formula	space group	case	theory	remark	result	experimental value
FeCoPtPd	Pmmm	-	DFT (LDA)	-	net moment 1.37 μB/atom	-
YSc2InN4	Pmm2	-1% biaxial strain in the (001) plane	PET-OMAD-S (machine-learned potential)	-	volume 12.1 Å³/atom	-
ScCu2InO4	P-3m1	-	r2SCAN+D3(BJ)	-	lowest optical phonon at the zone centre (negative if imaginary) 44.24 cm⁻¹	-
Ti2AlCuO6	R3, #146	-1.5% isotropic strain within the (0001) plane	DFT-r2SCAN	doubtful	static permittivity 24.7	-
CoPtW6	Pm-3, #200	-	PET-OMat-S (machine-learned potential)	without LO-TO splitting	top optical phonon 253 cm-1	-
ordered MgSn0.5Ge0.5O3	R3, #146	in the unit cell of Mg2TiGeO6	DFT-r2SCAN	-	calculated band gap 4.56 eV	-
rock-salt zirconium mononitride	Fm-3m, #225	uniaxial strain ε = +2% along [111]	PET-OMat-S (machine-learned potential)	without LO-TO splitting	top optical phonon 458 cm-1	-
YBAlN3	P21	-	DFT-PBE	-	hole mass (harmonic mean over directions) 1.070 m_e	-
layered perovskite SRO214	I4/mmm, #139	uniaxial [100] strain of +2%, laterally clamped	PET-OMat-S (machine-learned potential)	-	energy relative to the unstrained cell 3.333 meV/atom; uniaxial stress, positive in tension 3.816 GPa	-
MgAgAs-type PtTiGe	-	-0.8% isotropic strain within the (001) plane	DFT-PBEsol	-	density 10.17 g/cm³; mean distance to the nearest neighbour 2.558 Å; shortest distance from Pt to its first shell of neighbours 2.558 Å; longest distance from Pt to its first shell of neighbours 2.558 Å; strain normal to the (001) plane 1.018 %	-
SnInAu4	C2, #5	-0.8% isotropic strain within the (001) plane	PET-MAD-S 1.6 (machine-learned potential)	doubtful	energy relative to the unstrained cell 1.232 meV/atom; mean in-plane stress, positive in tension -1.077 GPa	-
AgPtMo2	Pmm2, #25	-	DFT-PBEsol	doubtful: it includes the strain energy of another functional's geometry	energy of formation 0.09 eV/atom	-
VNbN2	Imm2, #44	-	DFT-PBEsol	-	volume 9.6 Å³/atom	-
InTlK2	F-43m, #216	-	PBE+D3(BJ)	without LO-TO splitting	top optical phonon 136 cm-1	-
ordered Ga0.5Al0.5N	Cm, #8	-	revPBE+D3	doubtful: it includes the strain energy of another functional's geometry	energy of formation -1.10 eV/atom	-
ordered Hf0.25Ti0.75O2	Immm, #71	uniaxial strain ε = +1% along [010]	MACE-MPA-0+D3(BJ) (machine-learned potential)	-	energy relative to the unstrained cell 1.313 meV/atom; uniaxial stress, positive in tension 3.791 GPa	-
Nb2ZrMo3N6	P3m1, #156	-	DFT-r2SCAN	-	calculated band gap 0.00 eV	-
BiCuO2	P3m1, #156	at a pressure of 16 GPa	MACE-MPA-0 (machine-learned potential)	-	volume 13.7 Å³/atom	-
AlB3As4	Imm2	-	GFN1-xTB (tight binding)	-	volume 15.2 Å³/atom	-
ScGaAl2O6	R3	-	WC	-	calculated band gap 4.11 eV	-
fcc titanium	-	-	GFN1-xTB (tight binding)	-	volume 18.4 Å³/atom	Ti (P63/mmc): volume 17.64 Å³/atom (diffraction)
ordered Ta0.5Nb0.5Co3	P4/mmm, #123	-	PET-OMat-S (machine-learned potential)	-	volume 12.1 Å³/atom	-
Ni2CoTiGe4	Pm, #6	-	DFT-PBEsol	-	energy of formation -0.29 eV/atom	-
A-type yttrium(III) oxide	-	+1% isotropic strain within the (0001) plane	DFT-PBE	-	calculated smallest direct gap 4.418 eV	unstrained Y2O3 (Ia-3): optical gap 5.61 eV (polycrystal, Tauc analysis of the UV absorption edge)